Computed values

- copper indium sulfide (P3m1): PET-OMat-S+D3(BJ) (machine-learned potential) ΔE_f -0.48 eV/atom [experiment: CuInS2 (I-42d): formation enthalpy = -0.5744 eV/atom]